First-principles data

* ordered AlP₀.₅As₀.₅ (space group #8): rev-vdW-DF2 calculated band gap 1.42 eV
* Ti2P4Te (space group P-6m2): PBE (remark: doubtful: it includes the strain energy of another functional's geometry) formation energy 0.01 eV per atom
* CdMnSe2 (space group Cm): PBEsol mean electron effective mass 0.16 electron masses
* Li₂PbHfSe₄ (space group #25), at 1 GPa: GW (G0W0 from PBE) calculated smallest direct gap 1.224 eV
* BaPbF₂Br₂ (space group #166): SevenNet-0 (machine-learned potential) bulk modulus 32 GPa
* SrAl₂ZrO₆ (space group #155): LDA (remark: doubtful: it includes the strain energy of another functional's geometry) formation energy -3.40 eV per atom
* manganese selenide (MnSe) (space group #36): PBEsol volume 23.2 Å³ per atom [measured: MnSe (P63mc): volume 24.70 Å³/atom (diffraction)]
* HfNbCrN₃ (space group #156): WC calculated band gap 0.00 eV
* CoPtNiSi₆ (space group #156): r²SCAN density 6.468 g/cm³, mean distance to the nearest neighbour 2.308 Å, lattice constant a 3.838 Å, lattice constant c 9.685 Å, mean distance from the Pt site to its 8 nearest neighbours 2.469 Å
* copper(II) selenide (CuSe) (space group #186): PET-OMAD-S (machine-learned potential) (remark: doubtful: it includes the strain energy of another functional's geometry) formation energy -0.08 eV per atom [measured: CuSe (P63/mmc): formation enthalpy -33.5 kJ/mol (powder, 298.15 K, EMF)]
* ScTaC₂ (space group #166): SevenNet-0 (machine-learned potential) elastic constant C44 151.3 GPa, Poisson's ratio (Hill average) 0.284, longitudinal speed of sound in a polycrystal 6.860 km/s, transverse speed of sound in a polycrystal 3.766 km/s, elastic Debye temperature 545.1 K
* rutile-type silica: PBE0@PBE calculated smallest direct gap 8.261 eV [measured: optical gap 8.75 eV (single crystal, 290 K, optical absorption threshold)]
* Li2AgCl3 (space group Immm), +1.6% biaxial strain in the (100) plane: MACE-MPA-0+D3(BJ) (machine-learned potential) energy relative to the unstrained cell 2.011 meV/atom, mean in-plane stress, positive in tension 1.081 GPa
* AgCuBr2 (space group P3m1): optB88-vdW hole mass (harmonic mean over directions) 0.692 m_e
* BaTiGe (space group #129), ε_biax = +0.8% in the (001) plane: SevenNet-l3i5 (machine-learned potential) volume 31.3 Å³ per atom
* MnNi3 (space group P-6m2): PBE net magnetic moment 0.00 μB per atom [measured: MnNi3 (Cu3Au(L1_2) type, ordered, Pm-3m): saturation moment per atom 1.1 μB (extrapolated to 0 K, highest reported value)]
* stannous fluoride (SnF₂) (space group #92): HSE06 calculated smallest direct gap 4.959 eV
* KCr8O13 (space group R-3): r²SCAN net magnetic moment 1.04 μB per atom
* GeSi₅ (space group #10): GFN1-xTB (tight binding) hole mass (harmonic mean over directions) 0.277 m_e
* Sn₂GeCdO₄, ultrathin sheet, using the Sn₂GeZnO₄ cell parameters: PBEsol lowest optical phonon at the zone centre (negative if imaginary) -120.0 cm⁻¹
* TiWMoNi (space group F-43m): PBE volume 14.7 Å³ per atom
* ordered Hf₀.₅Zr₀.₅N (space group #187), ε_biax = +3% in the (112̄0) plane: PBE volume 12.4 Å³ per atom
* SnGeSeTe (space group P4mm): optB88-vdW formation energy -0.30 eV per atom
* GaAlNP (space group #156), uniaxial strain ε = +2.4% along [112̄0]: PET-OMat-S (machine-learned potential) (remark: without LO-TO splitting) highest zone-center phonon frequency 644 cm⁻¹
* ordered Cs₀.₅Na₀.₅Cl (space group #166), ε_biax = -1.5% in the (0001) plane: PBE strain normal to the (0001) plane 1.157 %
* TaInAs (space group #5): PET-OMat-S (machine-learned potential) shear modulus (Hill average) 43.58 GPa, Young's modulus (Hill average) 112.9 GPa
* α-gallium oxide, ε_biax = +3% in the (0001) plane: optB88-vdW mean electron effective mass 0.20 electron masses [measured: Ga2O3 (alpha (corundum, rhombohedral), R-3c): electron mass 0.316 m_e (film, along c, infrared ellipsometry)]
* boron nitride (BN) (space group #216), at 6 GPa: GFN1-xTB (tight binding) volume 5.8 Å³ per atom [measured: BN (F-43m) at ambient pressure: volume 5.91 Å³/atom (diffraction)]
* EuZrSe₃ (space group #62): PBE+U net magnetic moment 1.40 μB per atom
* Ca₂ZrTiO₆ (space group #99): revTPSS (remark: doubtful: it includes the strain energy of another functional's geometry) formation energy -3.16 eV per atom
* Ga₇As₆Sb (space group #119), ε_biax = +1.6% in the (001) plane: PBEsol energy relative to the unstrained cell 3.692 meV/atom, mean in-plane stress, positive in tension 1.631 GPa
* ordered Sn₀.₂₅Ge₀.₇₅Se (space group #6), ε_biax = +1.5% in the (001) plane: LDA hole mass (harmonic mean over directions) 0.484 m_e